Simulation summary

compound & space group & theory & volume per atom [A^3/atom] & measured \\
\hline
CuCa$_{4}$ & Cmcm, orthorhombic & DFT (r2SCAN) & 35 & - \\
AlAgCs$_{2}$Cl$_{6}$ & Fm$\bar{3}$m, cubic & DFT (r2SCAN) & 27 & - \\
Al$_{3}$FeSc$_{4}$ & P4/mmm, tetragonal & DFT (r2SCAN) & 19 & - \\
Ruddlesden-Popper Al$_{2}$Sm$_{2}$SrO$_{7}$ & - & r²SCAN0 & 11 & - \\
CuCo$_{8}$Hf$_{3}$ & R3m, rhombohedral & DFT (r2SCAN) & 13 & - \\
MgZn2-type Tc$_{2}$Sc & - & DFT (r2SCAN) & 17 & - \\
LiNbO3-type TiMgO$_{3}$ & R3c, rhombohedral & hybrid DFT (HSE06) & 10 & TiMgO3 (R-3): volume = 10.25 Å³/atom (diffraction) \\
Ag2CdSiO4 & I-4 & DFT (r2SCAN) & 13 & - \\
Nb5Al & Cmmm & DFT (r2SCAN) & 18 & - \\
TiMg$_{2}$O$_{4}$ & P4$_{1}$22, tetragonal & DFT (r2SCAN) & 11 & - \\
1:2 ordered perovskite Nb$_{2}$MgBa$_{3}$O$_{9}$ & - & r²SCANh & 14 & volume = 13.65 Å³/atom (diffraction) \\
Hf$_{3}$C$_{2}$O & Immm, orthorhombic & DFT (r2SCAN) & 12 & - \\
InBa$_{4}$SbO$_{8}$ & Cmmm, orthorhombic & DFT (r2SCAN) & 17 & - \\
K3As & P63/mmc & HSE06+D3 & 34 & volume = 36.99 Å³/atom (diffraction) \\
Tm2Mo3Si4 & P21/c & DFT (r2SCAN) & 16 & - \\
AlFeMn & P6$_{3}$/mmc, hexagonal & DFT (r2SCAN) & 13 & - \\